Q: What does DFT (r2SCAN) give for SrO (space group Pm)?
A: The net magnetic moment is 0.0 μB per atom.

Q: What does DFT (r2SCAN) give for CaMn(CO3)2 (space group R-3)?
A: The volume is 11 Å³ per atom.

Q: What does DD-RSH-CAM give for orthorhombic dicalcium silicide?
A: The calculated band gap is 0.7 eV.
Experimentally, it has a band gap of 0.9 eV (298 K).

Q: What does DFT (r2SCAN) give for CeFeCoB₆ (space group #44)?
A: The formation energy is -0.5 eV per atom.

Q: What does DFT (r2SCAN) give for Mn₆Ir₂N (space group #12)?
A: The formation energy is -0.4 eV per atom.

Q: What does DFT (r2SCAN) give for NiAuSnBi (space group #11) (NM calculation)?
A: The volume is 21 Å³ per atom.

Task: estimate the DFT (PBE) result for CaBe2F6 (space group C2/c).
Answer: formation energy -3.5 eV per atom

Task: estimate the HSE06+D3 result for LaBiS3 (space group P21/m).
Answer: calculated band gap 1.9 eV

Q: What does PBEsol+DMFT at 300 K with a fixed double counting, paramagnetic give for FeNiP (space group #62) (double counting: fixed, kelvin: 300)?
A: The paramagnet's gap by DMFT is 0.0 eV, the mass enhancement by DMFT is 3.1, the electronic heat capacity coefficient γ by DMFT, per formula unit is 39.8 mJ/(mol K²), the paramagnet's largest lasting local moment along one axis by DMFT is 0.9 μB and the largest instantaneous local moment along one axis by DMFT is 1.99 μB.

Task: estimate the DFT (r2SCAN) result for CrSi₂P₂Cl₂ (space group #8).
Answer: density 2.56 g/cm³ and cohesive energy 3.86 eV/atom

Q: What does r2SCAN+rVV10 give for AsO₂ (arsenic dioxide) (space group #62)?
A: The net magnetic moment is 0.0 μB per atom.

Q: What does DFT (PBE) give for Sc₅TiGa₃ (space group #182)?
A: The density is 4.48 g/cm³, the energy above competing phases is 29 meV/atom, the cohesive energy is 4.20 eV/atom and the states at Fermi level is 0.98 per eV per atom.

Q: What does DFT (r2SCAN) give for Sc₃Au₄Ga₂ (space group #38)?
A: The density is 10.67 g/cm³, the energy above competing phases is 36 meV/atom, the cohesive energy is 4.29 eV/atom and the states at Fermi level is 0.56 per eV per atom.

Q: What does r2SCAN+rVV10 give for monoclinic silver antimony sulfide (space group #15)?
A: The volume is 23 Å³ per atom.
In the lab, it shows a volume of 23.17 Å³/atom (diffraction).

Task: estimate the DFT (r2SCAN) result for SnSbAs₂ (space group #160).
Answer: volume 26 Å³ per atom

Q: What does hybrid DFT (HSE06) give for Na2CdSe2 (space group I-42d)?
A: The calculated least direct gap is 2.18 eV, the density is 3.99 g/cm³ and the energy above competing phases is 12 meV/atom.

Q: What does DFT (r2SCAN) give for ReAsBr (space group #216)?
A: The formation energy is -0.2 eV per atom.

Task: estimate the r2SCAN+rVV10 result for Fe₂CoIr (space group #44) (NM calculation).
Answer: density 13.34 g/cm³, cohesive energy 4.86 eV/atom and states at Fermi level 2.282 per eV per atom

Task: estimate the DFT (r2SCAN) result for NaTbO2 (space group C2/m).
Answer: formation energy -3.1 eV per atom

Task: estimate the hybrid DFT (HSE06) result for CsClO4 (space group R3m).
Answer: calculated least direct gap 7.37 eV, density 3.18 g/cm³ and energy above competing phases 99 meV/atom
Experiment gives CsClO4 (Pnma) a density of 3.33 g/cm³ (277 K).

Task: estimate the r2SCAN+rVV10 result for NbNi7Te3 (space group Cmcm) (remark: the magnetic order is undecided).
Answer: largest atomic moment 0.55 μB, magnetisation 0.06 T and size of the spin polarisation at Fermi level 7 %

Q: What does DFT (r2SCAN) give for LiCo₂BS₄ (space group #31)?
A: The density is 3.29 g/cm³, the energy above competing phases is 8 meV/atom and the cohesive energy is 4.34 eV/atom.

Q: What does DFT (r2SCAN) give for HfMnFe₄ (space group #216)?
A: The density is 9.45 g/cm³, the cohesive energy is 4.84 eV/atom and the states at Fermi level is 0.611 per eV per atom.

Q: What does r2SCAN+rVV10 give for Sb2TeSe2 (space group R3m)?
A: The calculated least direct gap is 0.55 eV.